DFT-PBEsol run on (110) CuNi surface [C2/m, no. 12], 4.7 Å thick film finished: work function = 4.45 eV
DFT-r2SCAN run on (110) body-centered cubic tantalum surface, 9.3 Å thick film finished: work function = 4.91 eV [observed: work function = 4.8 eV (bcc, (110) face)]
DFT-PBEsol run on (10-10) anti-CdI2-type silver subfluoride surface, 10.2 Å thick film finished: work function = 5.09 eV
DFT-PBEsol run on (0001) D019 Cd₃Mg surface, 5.0 Å thick film finished: work function = 4.16 eV
AM05 run on (001) Al₄Ni₃ surface [C2/m, no. 12], 4.5 Å thick film finished: work function = 4.15 eV
DFT-r2SCAN run on (001) C54-titanium disilicide surface, 8.5 Å thick film finished: work function = 3.70 eV [observed: TiSi2 (Fddd): work function = 3.95 eV]
DFT (LDA) run on (10-10) TlYMg surface [P-62m, no. 189], 6.5 Å thick film finished: work function = 2.92 eV
DFT-PBEsol run on NaPb [P4/mmm], (110) surface, 7.1 Å film finished: work function = 3.18 eV
DFT-PBE run on nickel disilicide (NiSi₂) [Fm-3m, no. 225], (111)-oriented surface, 15.6 Å thick film finished: work function = 4.58 eV [observed: NiSi2 (Fm-3m): work function = 5.03 eV]
DFT-r2SCAN run on (100) pyrite-type palladium diselenide surface, 9.3 Å thick film finished: work function = 4.97 eV [observed: PdSe2 (puckered pentagonal layered, Pbca): work function = 4.88 eV (film, 20 layers, Kelvin probe force microscopy)]
DFT-PBEsol run on (100) B27 titanium monosilicide surface, 12.9 Å thick film finished: work function = 2.98 eV
DFT-PBEsol run on (010) NiHfGeSi surface [P2₁/m, no. 11], 7.3 Å thick film finished: work function = 4.47 eV
DFT-PBE run on (010) NbScSi₂ surface [Pmc2₁, no. 26], 10.4 Å thick film finished: work function = 3.71 eV
DFT-PBEsol run on (001) B1 indium nitride surface, 11.6 Å thick film (remark: doubtful) finished: work function = 4.31 eV
DFT-r2SCAN run on (10-10) Al₅Nb surface [P6₃22, no. 182], 8.7 Å thick film finished: work function = 3.91 eV
DFT-PBEsol run on (11-20) Si₂CGe surface [R3m, no. 160], 8.4 Å thick film finished: work function = 4.43 eV